DFT (r2SCAN) gives LaIrAs (space group I4₁md) (uniaxial [100] strain of -3%) (remark: doubtful: the average over energy may be far from the value at the Fermi level itself, and can even change the other way) a DOS near EF (about ±0.2 eV) of 0.523 states/eV per atom.
TASK gives TeBr₃ (space group Cm) (remark: doubtful) an effective mass of electrons of 2.00 m_0.
DFT (LDA) predicts that LiGa3 (space group Pm-3m) has a V/N of 15.2 Å^3/atom.
GAM gives HfTiMoPd (space group P4mm) (under biaxial strain of +1.2% in the (001) plane) a V/N of 17.5 Å^3/atom.
r²SCAN+D3(BJ) gives elemental nitrogen (N) (space group C2/m) (at 2 gigapascals) a V/N of 15.7 Å^3/atom.
DFT-PBEsol gives α-quartz SiO2 (space group P3121) a theoretical band gap Eg of 5.70 eV. In the lab, SiO2 (P3121) shows a band gap of 9.0 eV (quartz, approximate).
hybrid DFT (HSE06) predicts that AgFe2GaTe4 (space group C2) has a net magnetization of 1.00 μB per atom.
r²SCAN+D3(BJ) gives C₁₈H₁₀Cl₂O₂S₂ (space group P1̄) (at 3 gigapascals) (remark: doubtful) an orientationally averaged effective hole mass (harmonic average) of 3.021 m_0.
rMS-RPBEl gives TaNb₂Ni₂Al₇ (space group Cm) (at 16 gigapascals) a theoretical band gap Eg of 0.00 eV.
hybrid DFT (HSE06) gives ordered In₀.₆Al₀.₄P (space group R3m) (under biaxial strain of -1% in the (112̄0) plane) a theoretical band gap Eg of 1.80 eV. Measurements on In0.6Al0.4P (alloy, P63mc) find a band gap of 2.23 eV (nanostructure, 300 K, photoluminescence).
DFT-PBEsol predicts that Ru₉Co (space group P6̄m2) has a DOS near EF (about ±0.2 eV) of 0.857 states/eV per atom, a spin polarization ratio near the Fermi energy of -5.13 % and a max. atomic spin moment ms of 1.348 μB.
PET-OMat-S+D3(BJ) (machine-learned potential) predicts that laitakarite (Bi₄Se₃) (uniaxial [0001] strain of +1.2%) has a V/N of 29.9 Å^3/atom. Experimentally, unstrained Bi4Se3 (R-3m) has a volume of 30.08 Å³/atom (diffraction).
DFT-PBEsol gives Mn₄Pt₂Pd₂CoNi₃ (space group I4mm) (at the lattice parameters of Mn₄Fe₂Pd₂CoNi₃) a net magnetization of 1.43 μB per atom.
DFT-PBEsol gives Rb2LiMnH6 (space group P-3m1) a bulk modulus of 17 GPa.
DFT (LDA) predicts that Y₃Mg₄Al₂ (space group C2/m) has a DOS near EF (about ±0.2 eV) of 0.630 states/eV per atom.
hybrid DFT (HSE06) gives FeAl (space group Pm-3m) (remark: doubtful: the cells may be in different spin or electronic states, so their differences needn't come from the stated change) a net magnetization of 0.43 μB per atom.
r²SCAN-L gives hexagonal FeGe (space group P6/mmm) (-3% uniaxial strain along [0001]) a DOS near EF (about ±0.2 eV) of 0.799 states/eV per atom, a spin polarization ratio near the Fermi energy of -24.23 % and a max. atomic spin moment ms of 1.553 μB. When unstrained FeGe (B35-type hexagonal kagome (CoSn type), P6/mmm) is measured, the ordered moment is 1.5 μB (single crystal, for Fe, neutron scattering).
DFT-PBEsol gives Ca₂V₂Ni₁₁Pd (space group I4/mmm) a V/N of 12.4 Å^3/atom.
DFT-PBEsol predicts that PbAu₂SiSe₄ (space group I222) (at the lattice parameters of BaAu₂SiSe₄) has a theoretical lowest direct bandgap of 0.294 eV.
DFT-PBEsol gives ordered Cu₂NiSi₀.₅Ge₀.₅O₅ (space group Cm) (remark: doubtful: two programs disagree under PBEsol) a DOS near EF (about ±0.4 eV) of 0.317 states/eV per atom.
hybrid DFT (HSE06) predicts that BaGa₂P₂O₇ (space group R32) (remark: doubtful: the cell's symmetry or starting geometry may have kept it from a lower structure) has a crystallographic density Dx of 3.664 g/cc, an average nearest-neighbor distance of 1.725 Å, an a-axis lattice constant of 4.970 Å, a cell length c of 28.65 Å and a mean bond length between the P site and its 3 nearest neighbours of 1.577 Å.
DFT (r2SCAN) predicts that MnAlB (space group C2/m) has an enthalpy of formation of -0.20 eV per atom.
rVV10 predicts that CoCu₇ (space group Fm3̄m) (remark: not the ground state) has a DOS near EF (about ±0.2 eV) of 0.567 states/eV per atom, a spin polarization ratio near the Fermi energy of -44.07 % and a max. atomic spin moment ms of 1.256 μB.
SevenNet-l3i5 (machine-learned potential) gives NbCoCu4 (space group F-43m) (+3% biaxial strain in the (001) plane) a V/N of 13.0 Å^3/atom.
SevenNet-0 (machine-learned potential) gives LaAsS₄ (space group I4₁/a) (remark: without LO-TO splitting) a top zone-centre optical mode of 332 cm-1.
DFT (r2SCAN) gives FeSe4 (space group C2/m) a mean bond length between the Fe site and its 6 nearest neighbours of 2.383 Å.
PET-OMAD-S+D3(BJ) (machine-learned potential) predicts that methyl cyanide (C₂H₃N) (space group P2₁/c) (at 3 gigapascals) has a lowest ω_opt(Γ) (< 0 if imaginary) of 77.99 cm-1.
hybrid DFT (HSE06) predicts that Sr₂GeO₂Te₂ (space group C2/m) (at 1.5 gigapascals) has a theoretical band gap Eg of 1.36 eV.
SevenNet-0 (machine-learned potential) predicts that ordered Mg₀.₅Hg₀.₂₅Zn₀.₂₅Te (space group P3m1) has a lowest ω_opt(Γ) (< 0 if imaginary) of 22.60 cm-1.
PET-OMat-S (machine-learned potential) predicts that Sc₅Pt₄Ga (space group P4/mmm) has a V/N of 18.3 Å^3/atom.
hybrid DFT (HSE06) predicts that BaAg2SiO3Se (space group Cmm2) (+2% biaxial strain in the (100) plane, other dimensions held) has an average nearest-neighbor distance of 2.047 Å, a minimum first-shell distance around Ba of 2.666 Å and a maximum distance from Ba to its first-shell neighbors of 2.880 Å.
r²SCAN-L gives Sr₂MgO₂I₂ (space group C2/m) an orientationally averaged effective hole mass (harmonic average) of 1.362 m_0.